Computed values

With PBEsol, we obtain for Hf1 Pd1 Zn2 (No. 123) (remark: without LO-TO splitting) a highest zone-center phonon of 196 cm-1.
With PBEsol, we obtain for delafossite CuGaO2 (R-3m) (remark: without LO-TO splitting) a highest zone-center phonon of 705 cm-1. When it is measured, the highest zone-centre phonon is 729 cm⁻¹ (rhombohedral delafossite, Raman spectroscopy).
With PBEsol, we obtain for Lu2 O2 Te1 (No. 164) (+1% biaxial strain parallel to (101̄0), zero out-of-plane strain) (remark: without LO-TO splitting) a highest zone-center phonon of 457 cm-1.
Calculations on As1 B2 N1 (No. 115) (ε_biax = +1.5% in the (001) plane) with GFN1-xTB (tight binding) (remark: without LO-TO splitting) yield a highest zone-center phonon of 846 cm-1.
With PET-OMat-S (machine-learned potential), we obtain for SnSi4Ge2C (Cm) (-4.5% biaxial strain in the (001) plane, other dimensions held) (remark: without LO-TO splitting) a highest zone-center phonon of 770 cm-1.
Calculations on ordered In₀.₂Al₀.₈As₀.₆P₀.₄ (No. 44) with r²SCAN (remark: without LO-TO splitting) yield a highest zone-center phonon of 437 cm-1.
With r²SCAN, we obtain for Ge2 Pb2 Sn1 (No. 8) (remark: without LO-TO splitting) a highest zone-center phonon of 240 cm-1.
Calculations on C5 Si4 Ti1 (No. 82) (ε_biax = +2.4% in the (001) plane) with r²SCAN (remark: without LO-TO splitting) yield a highest zone-center phonon of 794 cm-1.
Calculations on C1 N2 Ti1 W2 (No. 156) with PBEsol (remark: without LO-TO splitting) yield a highest zone-center phonon of 737 cm-1.
With MACE-MPA-0 (machine-learned potential), we obtain for Sc3P2Se (Immm) (on the lattice of Sc3As2Se) (remark: without LO-TO splitting) a highest zone-center phonon of 285 cm-1.
Calculations on ordered Cd₂Ta₀.₅Nb₀.₅N₃ (No. 5) with HISS (remark: without LO-TO splitting) yield a highest zone-center phonon of 819 cm-1.
Calculations on Cs2 Ga1 O4 Sc1 (No. 10) with r²SCAN (remark: without LO-TO splitting) yield a highest zone-center phonon of 522 cm-1.